YAu2As2 (P-3m1) was studied in HSE06 (remark: without LO-TO splitting), where its highest-frequency Γ mode without LO–TO splitting equals 185 1/cm.
Within r2SCAN, ordered Mo0.5W0.5Co3 (#65) (remark: doubtful) is found to have a polycrystalline shear wave velocity of 3.387 km s⁻¹ and a Debye temperature from elastic constants of 498.4 K.
Zr2Sn (#139) was studied in PBEsol, where its ⟨ρλ⟩ (orientational average) equals 18.90 10⁻¹⁶ Ω m², its basal-plane ρλ equals 25.48 10⁻¹⁶ Ω m², its ρ_0 × λ (∥ c) equals 12.46 10⁻¹⁶ Ω m² and its ν (Hill average) equals 0.315.
Within vdW-DF3-opt1, Ta3W2V (#123) is found to have a lowest q = 0 optical phonon frequency ν_opt (minus sign if imaginary) of 64.74 1/cm.
Within r2SCAN, CsK2I3 (#164) (at the lattice parameters of RbK2I3) is found to have a calculated bandgap energy of 4.56 eV.
Within HISS+SOC, MgInNO (#26) is found to have a calculated minimum direct band gap of 2.627 eV and a hole effective mass (harmonic mean over directions) of 1.417 m_0.
mercury(II) hexafluorosilicate (#148) was studied in RPA@r²SCAN (remark: doubtful: it includes the strain energy of another functional's geometry), where its formation energy from the elements equals -2.65 eV/atom.
ordered Na2.5Li0.5Sb (#123) was studied in PBEsol, where its calculated bandgap energy equals 0.57 eV.
spinel CdIn2O4 (Fd-3m) (+1% uniaxial strain along [001]) was studied in PBEsol, where its lowest q = 0 optical phonon frequency ν_opt (minus sign if imaginary) equals 81.66 1/cm.
Within r2SCAN, SrCd2N2 (#164) is found to have a calculated bandgap energy of 0.00 eV.
Ta2Mo2CN3 (#6) was studied in PBEsol, where its mean atomic volume equals 10.3 Å3/atom.
Measurements on TiCo2Ge (Fm-3m) find a net moment of 0.497 μB/atom (roughly, at 2 K, by SQUID magnetometry, on a polycrystal). TiCo2Ge (#225) ((110) in-plane biaxial strain of +2%, no out-of-plane cell relaxation) was studied in PBEsol, where its magnetic moment equals 0.50 μB per atom.
Within HSE03, Ga2AlP2As (#164) (at 6 GPa) is found to have a mean atomic volume of 16.3 Å3/atom.
Mn4Al3Si (P4/mmm) (+2.25% biaxial strain in the (001) plane) was studied in SCAN+rVV10, where its magnetic moment equals 1.06 μB per atom.
CsYIn2I5Br (P1) was studied in r2SCAN (remark: doubtful), where its electron effective mass equals 2.06 m_0.
Within LDA, W2MoSi2C5 (#156) (remark: doubtful: it includes the strain energy of another functional's geometry) is found to have a formation energy from the elements of 0.34 eV/atom.